Calculated properties

Compound & Space group & System & measured & Theory & Result \\
\hline
UB2 & P6/mmm & - & formation enthalpy = -164.5 kJ/mol, or -0.5683 eV/atom (298 K) & PET-OMATPES (a learned potential that was trained on r2SCAN), at its own relaxed structure and not DFT's & energy of formation -0.6 eV/atom \\
cadmium chromium selenide spinel & - & - & - & optB86b-vdW & isotropic shear modulus 23.9 GPa; isotropic Young's modulus 64.5 GPa; isotropic Poisson's ratio 0.349; elastic constant C11 91.4 GPa; elastic constant C12 61.3 GPa; elastic constant C13 61.3 GPa \\
V4O7 & P-1 & - & volume = 10.04 Å³/atom (diffraction) & revPBE & volume 10 Å³/atom \\
W5Si3-type Cr$_5$Si$_3$ & - & - & - & r2SCAN-L & spin moment of Cr 0.90 μB; spin moment of Si 0.00 μB \\
cubic aluminum nitride & F$\bar{4}$3m, #216 & - & AlN (hexagonal, P63mc): formation enthalpy = -318 kJ/mol (298.15 K) & HSEsol & energy of formation -1.6 eV/atom \\
BaAl4Se7 & Pc & on the r2SCAN+rVV10 structure & - & HLE17 & calculated band gap 3.2 eV \\
rock-salt TmTe & Fm-3m & 4f electrons in the valence & zone-centre TO phonon = 115 cm⁻¹ (IR reflectivity) & revPBE & TO phonon at Γ 111 cm⁻¹ \\
dinickel boride & I4/mcm, #140 & - & formation enthalpy = -63.8 kJ/mol (tetragonal, 298 K) & B3LYP & energy of formation -0.1 eV/atom \\